{"compound": "CrCu4", "space_group": "C2/m", "method": "MACE-MPA-0 (machine-learned potential)", "volume [Å^3/atom]": 11.9}
{"compound": "CaMg₂Sb₂", "space_group": "P-3m1", "system": "pressure: 8 GPa", "method": "GGA-PBEsol", "volume [Å^3/atom]": 24.2, "observed": "CaMg2Sb2 (P-3m1) at ambient pressure: volume = 28.51 Å³/atom (diffraction)"}
{"compound": "Be₂PN₃", "space_group": "Cmc2₁", "system": "pressure: 10 GPa", "method": "r²SCAN+D4", "volume [Å^3/atom]": 7.4}
{"compound": "V₃Te", "space_group": "Pm-3n", "method": "GGA-PBEsol", "volume [Å^3/atom]": 14.3}
{"compound": "NaCuHgSnSe4", "space_group": "I-4", "system": "-2.4% biaxial strain in the (110) plane", "method": "SevenNet-0 (machine-learned potential)", "volume [Å^3/atom]": 28.0}
{"compound": "BaCu₂O₄", "space_group": "I4₁/a", "method": "AM05", "volume [Å^3/atom]": 13.3}
{"compound": "SrFeCoSi₂", "space_group": "I-4m2", "system": "ε_biax = +0.75% in the (001) plane", "method": "HISS", "volume [Å^3/atom]": 16.8}
{"compound": "zinc-blende beryllium oxide", "system": "ε_biax = -3% in the (001) plane", "method": "GGA-PBEsol", "volume [Å^3/atom]": 6.6, "observed": "unstrained BeO (P63mc): volume = 6.90 Å³/atom (diffraction)"}
{"compound": "cesium telluride (Cs₂Te)", "space_group": "Fm-3m", "method": "PET-OMat-S+D3(BJ) (machine-learned potential)", "volume [Å^3/atom]": 58.2}
{"compound": "NiLa₃O", "space_group": "Pm-3m", "method": "HSE12s", "volume [Å^3/atom]": 24.4}
{"compound": "HfScB₄", "space_group": "P6/mmm", "method": "revTPSS", "volume [Å^3/atom]": 9.8}
{"compound": "YCuOTe", "space_group": "P4/nmm", "system": "pressure: 5 GPa", "method": "Hartree-Fock", "volume [Å^3/atom]": 19.7}
{"compound": "Mg₄LaY", "space_group": "F-43m", "method": "mBEEF", "volume [Å^3/atom]": 26.9}
{"compound": "YPt₂Zn", "space_group": "I4/mmm", "method": "r²SCAN", "volume [Å^3/atom]": 17.4}
{"compound": "V₅Ni", "space_group": "P2/m", "system": "ε_biax = +1.5% in the (001) plane", "method": "GGA-PBEsol", "remark": "doubtful: it relaxed to a cell whose proportions differ from the given one's by over 8%", "volume [Å^3/atom]": 12.6}
{"compound": "LiInS", "space_group": "Cmcm", "method": "PET-MAD-S 1.6 (machine-learned potential)", "volume [Å^3/atom]": 22.6}
{"compound": "wurtzite beryllium sulfide", "system": "pressure: 8 GPa", "method": "PET-OMat-S (machine-learned potential)", "volume [Å^3/atom]": 13.5}
{"compound": "silver aluminum sulfide (AgAlS₂)", "space_group": "Pna2₁", "system": "pressure: 4 GPa", "method": "GGA-PBEsol", "volume [Å^3/atom]": 19.7, "observed": "AgAlS2 (P3m1) at ambient pressure: volume = 18.14 Å³/atom (diffraction)"}
{"compound": "tungsten phosphide (WP)", "space_group": "P-6m2", "method": "LDA", "volume [Å^3/atom]": 14.1, "observed": "WP (Pnma): volume = 14.39 Å³/atom (diffraction)"}
{"compound": "Ga₅NP₃As", "space_group": "R3m", "method": "r²SCAN", "volume [Å^3/atom]": 18.9}
{"compound": "diniobium nitride (Nb₂N)", "space_group": "P6₃/mmc", "method": "LDA", "volume [Å^3/atom]": 13.0}
{"compound": "Cu3In3SiSe8", "space_group": "P-4", "method": "r²SCAN+SOC", "volume [Å^3/atom]": 24.7}
{"compound": "L21 MnFe2Ga", "space_group": "Fm-3m", "method": "LDA", "remark": "not the ground state", "volume [Å^3/atom]": 10.7}
{"compound": "GaAlSb₂", "space_group": "I-42d", "method": "r²SCAN", "volume [Å^3/atom]": 29.2}
{"compound": "CuBiO₂", "space_group": "C2/m", "method": "PBEsol+U", "volume [Å^3/atom]": 16.8}
{"compound": "Cd₂MgS₂Te", "space_group": "P3m1", "method": "HSE", "volume [Å^3/atom]": 27.7}
{"compound": "2H-tungsten diselenide", "method": "rev-vdW-DF2", "volume [Å^3/atom]": 20.6, "observed": "volume = 20.15 Å³/atom (diffraction)"}
{"compound": "BaPt₂Zn₂", "space_group": "I4/mmm", "method": "HSE12", "volume [Å^3/atom]": 21.2}
{"compound": "GaB₃As₃Sb", "space_group": "Cm", "method": "HSE", "volume [Å^3/atom]": 16.8}
{"compound": "V₂Co₃", "space_group": "Immm", "system": "pressure: 12 GPa", "method": "HSE", "remark": "doubtful: it relaxed to a cell whose proportions differ from the given one's by over 8%", "volume [Å^3/atom]": 10.6}
{"compound": "AlTe", "space_group": "Fm-3m", "method": "r²SCAN+SOC", "volume [Å^3/atom]": 25.0}
{"compound": "HfSiO4", "space_group": "I41/amd", "method": "GGA-PBEsol", "volume [Å^3/atom]": 10.8, "observed": "volume = 10.73 Å³/atom (diffraction)"}